Calculations on BiTiNbO6 [P1] with HSE06 yield a calculated E_g of 3.7 eV.
With DD-r2SCANH with spin-orbit coupling, we obtain for La3GaO6 [Cmc21] a calculated E_g of 6.5 eV.
Calculations on Fe6AlSi [P4/mmm] with r²SCAN yield a calculated E_g of 0.0 eV.
Calculations on Ba2Sc2O5 [Ima2] with HSE06 yield a calculated E_g of 4.2 eV.
With r2SCAN+rVV10, we obtain for Ca3Ga2S6 [R-3m] a calculated E_g of 1.1 eV.
When CuGaO2 (R-3m) is measured, the band gap is 2.55 eV (powder, optical absorption). Calculations on delafossite CuGaO2 with HSE06 yield a calculated E_g of 2.5 eV.
With G0W0 with spin-orbit coupling, we obtain for Ca2Ga2O5 [Ima2] a calculated E_g of 4.8 eV.
Calculations on MgCd2Te3 [Cc] with DD-r2SCANH with spin-orbit coupling yield a calculated E_g of 2.3 eV.
With HSE06, we obtain for ZnAlSbTe [Pmm2] a calculated E_g of 1.3 eV.
Calculations on Zn2AlO2N [Cmc21] with an optimally tuned hybrid with spin-orbit coupling yield a calculated E_g of 4.1 eV.
Experimentally, CdS (phase not stated) has a band gap of 2.42 eV (direct, bulk). Calculations on CdS [P63mc] with HSE06 yield a calculated E_g of 2.2 eV.
With HSE06, we obtain for Pr17Dy6SbO36 [P1] (remark: 4f levels left out) a calculated E_g of 4.4 eV.
Calculations on Ti4As2O11 [C2/c] with HSE06 yield a calculated E_g of 3.5 eV.
With HSE06, we obtain for AcNbO4 [I41/a] a calculated E_g of 6.0 eV.
Calculations on Mg2ZnO3 [I4/mmm] with HSE06 yield a calculated E_g of 4.3 eV.
With an optimally tuned hybrid with spin-orbit coupling, we obtain for Sr3Si2As4 [C2/c] a calculated E_g of 1.7 eV.